Within AM05, AlB2-type MnB2 (P6/mmm) is found to have a lattice parameter along the a axis of 2.985 angstrom and a cell length c of 2.864 angstrom. Measurements on MnB2 (P6/mmm) find a = 3.009, c = 3.037 Å (hexagonal).
Within r2SCAN+D4, rock salt PbSe is found to have a lattice parameter along the a axis of 6.152 angstrom. Experiment gives it a = 6.147 Å (300 K).
D8₈ Mn$_5$Si$_3$ was studied in vdW-DF-cx, where its lattice parameter along the a axis equals 6.717 angstrom and its cell length c equals 4.584 angstrom. In the lab, it shows a = 6.91, c = 4.81 Å (hexagonal D8_8, 300 K).
Ti$_2$GeC MAX phase (P6$_3$/mmc, #194) was studied in BEEF-vdW, where its lattice parameter along the a axis equals 3.091 angstrom and its cell length c equals 12.999 angstrom. As measured, it has a = 3.07, c = 12.93 Å (MAX phase).
α-CaSiN$_2$ was studied in PBEsol, where its lattice parameter along the a axis equals 5.106 angstrom, its b lattice parameter equals 10.161 angstrom and its cell length c equals 14.790 angstrom. In the lab, CaSiN2 (Pbca) shows a = 5.123, b = 10.207, c = 14.823 Å (150 K, diffraction, on the paper's own axes).
Within BEEF-vdW, TiBr4 (Pa-3) is found to have a lattice parameter along the a axis of 11.857 angstrom. When it is measured, a = 11.27 Å (D1_1 (SnI4 type), diffraction).
Within PBE, La$_3$Si$_2$ (P4/mbm, #127) is found to have a lattice parameter along the a axis of 7.930 angstrom and a cell length c of 4.446 angstrom. When La3Si2 (P4/mbm) is measured, a = 7.87, c = 4.5 Å.
Within revPBE, D019 Mn$_3$Ge is found to have a lattice parameter along the a axis of 5.191 angstrom and a cell length c of 4.266 angstrom. In experiments on it, a = 5.347 Å (D0_19, composition Mn3.4Ge).
Within PBE0, cotunnite-type SrH$_2$ (Pnma, #62) is found to have a lattice parameter along the a axis of 6.344 angstrom, a b lattice parameter of 3.847 angstrom and a cell length c of 7.284 angstrom. As measured, SrH2 (Pnma) has a = 6.382, b = 3.874, c = 7.322 Å (powder X-ray diffraction, on the paper's own axes).
Pb$_2$NbO$_2$(SeO$_3$)$_2$Cl (P2$_1$, #4) was studied in optB88-vdW, where its lattice parameter along the a axis equals 8.526 angstrom, its b lattice parameter equals 5.456 angstrom, its cell length c equals 10.768 angstrom and its unit-cell angle β equals 111.42 °.
Within HSE06, antifluorite Li$_2$Te is found to have a lattice parameter along the a axis of 6.474 angstrom. Experimentally, it has a = 6.504 Å (antifluorite).
rutile (TiO$_2$) was studied in revPBE+D3, where its lattice parameter along the a axis equals 4.604 angstrom and its cell length c equals 2.956 angstrom. In experiments on TiO2 (P42/mnm), a = 4.593, c = 2.961 Å (rutile).
AlB2-type MgB2 (P6/mmm) was studied in r2SCAN, where its lattice parameter along the a axis equals 3.071 angstrom and its cell length c equals 3.516 angstrom. In experiments on it, a = 3.086, c = 3.524 Å (hexagonal).
Within PBE, Sr2CuO2Cl2 (I4/mmm) is found to have a lattice parameter along the a axis of 3.982 angstrom and a cell length c of 16.212 angstrom. In the lab, it shows a = 3.975, c = 15.618 Å (diffraction).
K$_2$CuIn$_3$Se$_6$ (C2/c, #15) was studied in optB86b-vdW, where its lattice parameter along the a axis equals 11.521 angstrom, its b lattice parameter equals 11.524 angstrom, its cell length c equals 21.386 angstrom and its unit-cell angle β equals 97.92 °.
Within vdW-DF2, Pd2ZrSn (Fm-3m) is found to have a lattice parameter along the a axis of 6.822 angstrom. When it is measured, a = 6.561 Å (cubic MnCu2Al-type full Heusler, 300 K, powder XRD).